Compound & Symmetry & System & Theory & Remark & Result & expt. \\
\hline
CoPtAl₂ & P2/m, no. 10 & +1.5% shear strain between [100] and [010] & PBE & - & electronic density of states near the Fermi level (within about 0.4 eV) 0.426 states/eV per atom & - \\
TiRuO4 & P-421m & -0.5% biaxial strain in the (100) plane & r2SCAN & - & electronic density of states near the Fermi level (within about 0.4 eV) 0.479 states/eV per atom; ΔE vs. the undeformed cell 0.400 meV/atom; mean in-plane stress (negative in compression) -1.095 GPa & - \\
LaCrGe₃ & P6₃/mmc, no. 194 & spins ferromagnetic & LDA (VWN) & - & electronic density of states near the Fermi level (within about 0.4 eV) 0.473 states/eV per atom; near-EF spin polarization -5.22 %; largest local spin magnetic moment μ_spin 1.379 μ_B & LaCrGe3 (hexagonal BaNiO3-type, P63/mmc): ordered moment 1.22 μB (for Cr, neutron diffraction) \\
Ti₄C₃Si & P6₃/mmc, no. 194 & - & PBEsol & doubtful & electronic density of states near the Fermi level (within about 0.4 eV) 0.249 states/eV per atom & - \\
In₂Al₄N₃Sb₃ & P3m1, no. 156 & at 2 GPa & LAK & - & electronic density of states near the Fermi level (within about 0.4 eV) 0.243 states/eV per atom & - \\
dicobalt germanide (Co₂Ge) & Pnma, no. 62 & - & r2SCAN & - & electronic density of states near the Fermi level (within about 0.4 eV) 0.725 states/eV per atom; near-EF spin polarization -42.98 %; largest local spin magnetic moment μ_spin 1.209 μ_B & - \\
SnSi₅C₂Ge₄ & Cm, no. 8 & - & PBEsol & - & electronic density of states near the Fermi level (within about 0.4 eV) 0.074 states/eV per atom & - \\
WZrSe4 & Pmn21 & - & PBEsol+SOC & - & electronic density of states near the Fermi level (within about 0.4 eV) 0.540 states/eV per atom & - \\